YbCo2Si2 (I4/mmm): theory against experiment

Net moment
- calculated, r²SCAN: 0.066 μB/atom
- experiment: 0.28 μB (saturation moment per atom, in a saturating field, along a, 0.05 K, Faraday magnetometry)
- experiment: 0.136 μB (saturation moment per atom, in a saturating field, along c, 0.05 K, Faraday magnetometry)